PBEsol gives PbHgSeTe (R3m) (on the lattice of CdHgSeTe) a mean distance to the closest neighbouring atom of 2.648 Å and a mean distance between the lead site and the 4 closest atoms of 2.802 Å.

MACE-MPA-0+D3(BJ) (machine-learned potential) gives HfSnO4 (#26) a volume per atom of 18 Å³ per atom.

PET-OMat-S (machine-learned potential) predicts that Ca2HfPtO6 (#12) has a bulk modulus B of 140 GPa.

PET-OMat-S (machine-learned potential) gives RuPdGe2 (#31) ((100) plane strained biaxially by -0.75%) an energy difference ΔE with respect to the unstrained lattice of 1.285 meV atom⁻¹ and an average in-plane stress (tensile positive) of -1.713 GPa.

PET-MAD-S 1.6+D3(BJ) (machine-learned potential) gives Bi3Te2Se (P3m1) a frequency of the lowest Γ-point optical mode (negative values denote imaginary frequencies) of 15.47 1/cm.

PBEsol predicts that Sr2TiNbO6 (#123) (using the Sr2ZrNbO6 cell parameters) has a N(E) within ~0.2 eV of E_F of 0.224 states/eV per atom.

PBEsol predicts that ordered Hf0.5Ti0.5O2 (#26) has a m_e* of 1.59 m₀.

PBEsol predicts that HfTa2Nb2N5 (#107) ((001) plane strained biaxially by -0.75%) has a volume per atom of 11 Å³ per atom.

SevenNet-0 (machine-learned potential) predicts that ordered Ge0.625Si0.375 (#8) ([010] axis strained uniaxially by -2%) has a volume per atom of 22 Å³ per atom.

r2SCAN gives PbSnSTe (#59) (remark: doubtful: the gap is so narrow that the bands may be crossed or inverted) a calculated smallest valence-to-conduction band gap at the same k-point of 0.042 eV.

PBEsol gives TaNbVN3 (#156) a volume per atom of 10 Å³ per atom.

PBE+D3(BJ) gives ordered P2S1.5Se1.5 (#8) (remark: doubtful) a N(E) within ~0.2 eV of E_F of 0.102 states/eV per atom.

PBEsol gives ScCu2GaO4 (#164) (remark: without LO-TO splitting) a highest phonon wavenumber at q = 0 (without LO–TO splitting) of 744 1/cm.

HSE06 gives HfGeO4 (Cmmm) a calculated electronic band gap of 3.2 eV.

In the lab, unstrained BaTiO3 (Pm-3m) shows a band gap of 3.41 eV (thermal gap from high-temperature equilibrium conductivity (above 600 C), conductivity minimum vs PO2). HSE03 gives cubic barium metatitanate (#221) ([110] axis strained uniaxially by -1.2%) a calculated smallest valence-to-conduction band gap at the same k-point of 2.993 eV.

PBEsol predicts that Zn2ZrTiO6 (#12) ((001) plane strained biaxially by +2%) has a m_e* of 1.16 m₀.

PBEsol predicts that caesium manganese chloride (#160) has a calculated electronic band gap of 1.7 eV.

r2SCAN predicts that a 2D sheet of CaCdCl4 (ε_yy = +3%, other strain components zero, y in-plane and ⊥ shortest lattice vector) has a valence band maximum below the vacuum level of 8.4 eV.

In the lab, CdTe (P63mc) shows a band gap of 1.47 eV (film, UV-Vis absorption). HSE06@PBE gives hexagonal cadmium(II) telluride a calculated smallest valence-to-conduction band gap at the same k-point of 1.498 eV.

r2SCAN predicts that PtCoSi2 (#26) ([100] axis strained uniaxially by +1.2%) has a N(E) within ~0.2 eV of E_F of 0.181 states/eV per atom.

r2SCAN predicts that Hf2ZrAl (#25) ((010) plane strained biaxially by +0.8%) has a N(E) within ~0.2 eV of E_F of 0.786 states/eV per atom and a mean Fermi velocity ⟨v_F⟩ of 2.897 10⁵ m/s.

Experimentally, SiO2 (α-quartz, P3121) has a band gap of 8.9 eV. LAK gives silicon(IV) oxide (#139) a calculated electronic band gap of 5.6 eV.

PBEsol gives CoFe (#65) a ΔE_f of 0.0 eV/atom.

SevenNet-0 (machine-learned potential) predicts that BaCaHf2O6 (P4/mmm) has a ΔE_f of -3.4 eV/atom.